DFT results

At the BLYP level, WNbCrN3 [R32] shows a N(E) within ~0.4 eV of EF of 0.448 states/eV per atom, a DOS spin polarization near EF of 49.68 % and a largest single-site spin moment (m_max) of 1.620 Bohr magnetons.
According to r²SCAN+D3(BJ), CuO2 [Cmcm] (at a pressure of 20 GPa) has a volume of 8.2 Å³ per atom. Experiment gives CuO2 (Fmmm) at ambient pressure a volume of 18.93 Å³/atom (diffraction).